When MgZrPd₂ (Cmmm) ((100)-plane biaxial strain: +3%) is calculated with r²SCAN, the longest distance from Zr to its first shell of neighbours is 3.528 Å and the strain normal to the (100) plane is -3.191 %. When KCuPS₄ (I-4) is calculated with r²SCAN (remark: doubtful), the mean electron effective mass is 1.21 m_e. When Zr₂TiPt₄Si₄ (Immm) is calculated with vdW-DF3-opt2, the density of states within about 0.4 eV of the Fermi level is 0.401 states/eV per atom. When CaB₂Te₄ (I4/m) is calculated with RS-DDH, the calculated band gap is 1.26 eV. When C₂H₁₂F₆N₆Ti (C2/m) ((001)-plane biaxial strain: +1.2%) is calculated with HSE06+D3, the calculated smallest direct gap is 4.593 eV, the energy relative to the unstrained cell is 0.454 meV/atom and the mean in-plane stress, positive in tension is 0.816 GPa. When ordered Zr₀.₅Ti₀.₅Ni₂Te₃ (Pm) is calculated with rev-vdW-DF2, the volume is 23.0 Å³/atom. We ran HSE on BaSr₂Mg₃O₆ (C2) and found that its lattice constant a is 10.02 Å, its lattice constant b is 5.735 Å, its lattice constant c is 6.602 Å, its density is 4.216 g/cm³, its mean distance to the nearest neighbour is 2.090 Å and its β of the conventional cell is 90.86 °. When rock-salt CdSe (ε = +1.5% along [001], all other strain components zero) is calculated with AM05, the density of states within about 0.2 eV of the Fermi level is 0.312 states/eV per atom, the mean Fermi velocity is 4.035 10⁵ m/s, the energy relative to the unstrained cell is 1.317 meV/atom and the uniaxial stress, positive in tension is 1.535 GPa. When CeZnCd (P63/mmc) is calculated with GGA-PBEsol, the density of states within about 0.2 eV of the Fermi level is 2.329 states/eV per atom, the spin polarisation near the Fermi level is 59.94 % and the largest spin moment on one atom is 0.714 μB. When unstrained C2N2S (Pbca) is measured, the volume is 18.88 Å³/atom (diffraction). We ran PET-OMat-S+D3(BJ) (machine-learned potential) on C2N2S (Pbca) (+1% biaxial strain in the (100) plane) and found that its volume is 17.3 Å³/atom. We ran r2SCAN+rVV10 on Ga₂B₂N₃As (P3m1) (at 4 GPa) and found that its reflectance at 589 nm is 68.78 %, its refractive index at 589 nm is 0.874, its extinction coefficient at 589 nm is 2.773, its refractive index at 193 nm is 1.339 and its extinction coefficient at 193 nm is 1.815. When WIr₄ (I4/m) (at the lattice parameters of WAu₄) is calculated with r²SCAN, the density of states within about 0.2 eV of the Fermi level is 0.973 states/eV per atom. When ZrRuSi (Imm2) is calculated with MACE-MPA-0 (machine-learned potential), the formation energy is -0.68 eV/atom. We ran mBEEF on Ti₂FePt (P4/mmm) and found that its volume is 13.8 Å³/atom. We ran SCAN+rVV10 on Ag₂CoAl₃ (P4/mmm) and found that its net magnetic moment is 0.15 μB/atom. When LaSn2TaO6 (Fm-3m) is calculated with DFT-LDA, the calculated smallest direct gap is 1.155 eV. When B₅AlN₄As₂ (R3) is calculated with r²SCAN, the density is 4.135 g/cm³, the mean distance to the nearest neighbour is 1.643 Å, the lattice constant a is 5.045 Å, the lattice constant c is 15.68 Å and the mean distance from the As site to its first shell of neighbours is 2.043 Å. When C14 TiCr₂ (P6₃/mmc) (at 9 GPa) is calculated with r2SCAN+rVV10, the calculated band gap is 0.00 eV. We ran HSE on HfSiC₂ (Pmc2₁) and found that its calculated band gap is 1.03 eV. When BeZnHgSe₃ (Cm) is calculated with MACE-MPA-0 (machine-learned potential), the lowest optical phonon at the zone centre (negative if imaginary) is 42.42 cm⁻¹. When Sr₂UCu₂S₅ (C2/m) (+3% [001] uniaxial strain) is calculated with MVS, the largest spin moment on one atom is 2.143 μB. When LiGe₂P₃ (Cm) is calculated with DFT-LDA, the volume is 19.7 Å³/atom. When Ta₂Ru₅Co (P4/mmm) is calculated with r²SCAN, the lattice constant a is 3.847 Å, the lattice constant c is 7.641 Å, the density is 13.60 g/cm³, the mean distance to the nearest neighbour is 2.687 Å, the shortest distance from Ru to its first shell of neighbours is 2.676 Å and the longest distance from Ru to its first shell of neighbours is 2.746 Å. When alpha-Ta₂C (P-3m1) (+2.25% [1-100]/[0001] shear strain) is calculated with SevenNet-l3i5 (machine-learned potential), the energy relative to the unstrained cell is 1.956 meV/atom and the shear stress is 1.954 GPa. When In₂HfSiO₇ (Cm) (+1.6% [001] uniaxial strain) is calculated with HSE, the volume is 13.6 Å³/atom. We ran HSE on RbMnTe₂ (I-4m2) and found that its density of states within about 0.2 eV of the Fermi level is 0.230 states/eV per atom, its spin polarisation near the Fermi level is 100 % and its largest spin moment on one atom is 4.283 μB. We ran LAK on La3IrNi2Pb3 (P-62m) and found that its density of states within about 0.2 eV of the Fermi level is 0.446 states/eV per atom. When Mg₅In (Amm2) is calculated with PET-OMAD-S (machine-learned potential), the bulk modulus is 38 GPa. When Sb₂O₂Se (Immm) is calculated with r²SCAN, the reflectance at 589 nm is 40.78 %, the refractive index at 589 nm is 4.060, the extinction coefficient at 589 nm is 1.349, the refractive index at 193 nm is 1.339 and the extinction coefficient at 193 nm is 1.154. When In2Al4N3Sb3 (Cm) (on the lattice of In2Al4N3As3) is calculated with GGA-PBEsol, the density of states within about 0.4 eV of the Fermi level is 0.223 states/eV per atom. When WCoGe (Pnma) is calculated with PET-OMat-S (machine-learned potential), the volume is 13.5 Å³/atom. We ran vdW-DF on KTlO (C2/m) (-0.8% uniaxial strain along [100]) and found that its calculated band gap is 1.29 eV.